DFT results

When unstrained Ti2Sn (P63/mmc) is measured, the volume is 17.81 Å³/atom (diffraction). LDA predicts that Ti2Sn in P63/mmc (-1.5% biaxial strain in the (0001) plane) has a mean atomic volume of 16.7 Å3/atom.

HSE06 gives Ca2AuCuP2 in P-6m2 (remark: doubtful) a calculated direct band gap of 0.307 eV.

BLYP+SOC gives L12 TiCo3 in Pm-3m (+2.4% biaxial strain in the (110) plane) a magnetic moment of 0.68 μB/atom.

PBEsol+DMFT gives Ti2TaGeSi5 in C2 a maximum long-time d-shell magnetic moment in the paramagnetic phase of 0.037 μ_B, a maximum equal-time d-shell moment of 1.629 μ_B and an effective mass enhancement of 1.070.

MS-B86bl gives trigonal AlSnO3 in P-31m a conduction-band effective mass of 0.31 m0.

PBEsol predicts that hexagonal MgZnSSe in P63mc (at 1 GPa) (remark: without LO-TO splitting) has a maximum zone-center phonon frequency (no LO-TO splitting) of 363 cm-1.

LDA predicts that cubic In4AsP3 in Pm-3m has a mean atomic volume of 20.5 Å3/atom.

HSEsol gives trigonal InSnSb in P3m1 a mean atomic volume of 28.2 Å3/atom.